First-principles data

[revPBE] Ga2PAs, (100) film, about 8 Å thick ({11-20} on the underlying hexagonal axes), with N for the outermost As: calculated direct band gap = 1.409 eV
[r2SCAN] MnFe2Co in P4mm, (110) surface, 7.9 Å film (remark: doubtful): work function = 4.8 eV
[LDA] CoCuAl in I4mm, (110) surface, 10.0 Å film (remark: doubtful: it includes the strain energy of another functional's geometry): γ_surf = 2.2 J/m^2
[PBEsol] Na2MnCoAs2 in P-4m2, neutral Na vacancy, 24-atom cell (remark: doubtful): average displacement of first-nearest-neighbor atoms away from the defect site = -0.032 Å, largest host-atom relaxation distance = 0.112 Å
[HSE06@PBE] InGaSeTe in Cm, #8, two-dimensional (2D) nanosheet, 3 layers thick: calculated direct band gap = 1.609 eV
[r2SCAN+rVV10] HfZrSe4 in C2/m, #12, two-dimensional (2D) nanosheet, 3 layers thick: calculated energy gap = 0.6 eV
[revPBE] nickeline (NiAs) in P6_3/mmc, #194, (11-20) slab, 7.3 Å slab (remark: doubtful: it includes the strain energy of another functional's geometry): γ_surf = 0.9 J/m^2
[HSE06@PBE] InGaSSe, two-dimensional (2D) nanosheet (remark: doubtful): ionisation energy = 6.3 eV
[PBE] HfTiS4 in Pc, #7, (010) slab, 6.2 Å slab: calculated energy gap = 1.3 eV
[PBE] Nb2SiN in Amm2, #38: DOS near EF (about ±0.4 eV) = 0.488 states/eV per atom
[PBEsol] IrCo3 in P-6m2, Mn substituting for Ir, 25% Mn (remark: doubtful): largest local magnetic moment (spin contribution) = 2.295 Bohr magnetons
[PBEsol] Ge2PbC3 in P3m1, P substituting for Pb, 1 in 4: lattice parameter along the a axis = 2.940 Å, avg. dopant–NN distance = 1.871 Å, relative change in volume per atom = -4.007 %
[PBEsol] rock salt RbF, (001) slab, 11.5 Å slab: calculated direct band gap = 5.022 eV [experimental value: bulk RbF (Fm-3m): band gap = 10.3 eV]
[rev-vdW-DF2] β-V2O5, two-dimensional (2D) nanosheet, 2 layers thick: EA = 7.5 eV [experimental value: V2O5 (Pmmn): electron affinity = 6.46 eV]
[MACE-MPA-0 (machine-learned potential)] TiO2 in Pnma, (010) surface, 3.8 Å film: γ_surf = 0.3 J/m^2 [experimental value: TiO2 (rutile, P42/mnm): mean surface energy = 2.2 J/m² (anhydrous surface)]
[GFN1-xTB (tight binding)] Pb4TeSe3 in Pm-3m: formation energy referenced to the Fm-3m phases of PbTe and PbSe = 33.24 meV atom⁻¹
[PBE] zinc blende GaP in F-43m, #216, neutral hydrogen at an interstitial site, supercell of 32 atoms: net spin magnetization integrated over the cell = 0.925 Bohr magnetons, largest local magnetic moment (spin contribution) = 0.140 Bohr magnetons
[PBE] LiCrPBr in P3m1, #156, selenium at the bromine position, 1 out of 9: net spin magnetization integrated over the cell = 26 Bohr magnetons, largest local magnetic moment (spin contribution) = 3.390 Bohr magnetons
[PBE+rVV10L] Li6SiWS8 in P-42m, #111, neutral sulfur-site vacancy (4-fold site), supercell of 32 atoms (remark: doubtful: the average over energy may be far from the value at the Fermi level itself, and can even change the other way): DOS near EF (about ±0.4 eV) = 0.292 states/eV per atom
[PBE] α-Ta: DOS near EF (about ±0.4 eV) = 1.311 states/eV per atom
[RPBE] WS2 in P63/mmc, sheet, 2 layers: EA = 3.6 eV [experimental value: WS2 (R3m): electron affinity = 3.62 eV (film, 1 layer, inverse photoemission with UPS)]
[PBE] 6H-SiC in P6_3mc, #186, gallium at the silicon position (site 3 of 3), 1 out of 24: calculated widest gap in the density of states around EF = 1.839 eV, calculated HOMO-LUMO energy gap ΔEHL = 0.000 eV [experimental value: undoped SiC (6H, P63mc): band gap = 3.03 eV (300 K)]
[PBE] NaNbO2 in P6_3/mmc, #194: average volume per atom = 11 Å^3/atom [experimental value: volume = 11.01 Å³/atom (diffraction)]
[PBEsol] Ag5InSnSb in Pmm2, #25, neutral tin-on-indium antisite defect, supercell of 32 atoms: average displacement of first-nearest-neighbor atoms away from the defect site = 0.033 Å, largest host-atom relaxation distance = 0.103 Å
[LDA] AuPdSn2 in P-3m1, (11-20) surface, 8.4 Å film: work function = 4.8 eV
[PBE] BaPdF4 in I4/mcm, #140, neutral palladium-site vacancy, 24 atoms per supercell, pure elements as reference: defect formation energy = 1.8 eV
[PET-OMAD-S (machine-learned potential)] ZrTi3O8 in I-42m, #121: average volume per atom = 10 Å^3/atom
[PBE] TaNbC2 in R-3m, #166, (11-20) slab, 6.3 Å slab: DOS near EF (about ±0.2 eV) = 0.415 states/eV per atom
[r2SCAN] SrCaPt6O8 in Pm-3, #200 (remark: doubtful: it includes the strain energy of another functional's geometry): formation energy referenced to the Pm-3n phases of CaPt3O4 and SrPt3O4 = -6.749 meV atom⁻¹
[r2SCAN] galena (PbS) in Fm-3m, (001) surface, 15.0 Å film: ionisation energy = 4.5 eV [experimental value: PbS (Fm-3m): ionisation energy = 5 eV (photoemission threshold)]
[PBE] CsPbCl2F in Cmmm, #65: me* = 0.33 m₀
[PBE0@PBE] GeSi3 in P3m1, #156, (11-20) slab, 11.7 Å film with H-terminated surfaces: ionisation energy = 5.2 eV